1. CeB3C3 (R3m): DFT-LDA formation energy -0.1 eV per atom
2. ordered Mg0.25Zn0.75O (Pm, #6): HSE06@PBE calculated smallest direct gap 2.992 eV; vs experiment: Mg0.25Zn0.75O (alloy, wurtzite, P63mc): band gap 3.8 eV (film, 300 K, optical absorption)
3. ordered MoSe0.5Te1.5 (P2_1/m, #11): optB88-vdW formation energy -0.3 eV per atom
4. CuNi3Sn2Bi (Cm, #8): PET-OMat-S (machine-learned potential) bulk modulus 96 GPa